Calculated properties

InS (Fm-3m) by r²SCAN => cell volume per atom 22.4 Å^3/atom; vs observed: InS (Pnnm): volume 23.29 Å³/atom (diffraction)
tetragonal Cd5Se4Te (I-4m2, no. 119) by PET-OMAD-S+D3(BJ) (machine-learned potential) => cell volume per atom 28.3 Å^3/atom
rhombohedral ZnCdSe2 (R3m, no. 160) by PET-OMat-S (machine-learned potential) => cell volume per atom 26.7 Å^3/atom
cubic HfZrCaBaO6 (F-43m, no. 216) by GGA-PBEsol => cell volume per atom 14.0 Å^3/atom
orthorhombic Hg8SSeTe6 (Pmm2, no. 25) by r²SCAN => cell volume per atom 33.5 Å^3/atom
Hg3ZnS4 (Amm2) by GGA-PBEsol => cell volume per atom 23.8 Å^3/atom
tetragonal AlGa2P3 (I-4m2, no. 119) by PET-MAD-S 1.6+D3(BJ) (machine-learned potential) => cell volume per atom 20.0 Å^3/atom
tetragonal ZrSiS (P4/nmm, no. 129) by GGA-PBE => cell volume per atom 17.1 Å^3/atom; vs observed: volume 16.86 Å³/atom (diffraction)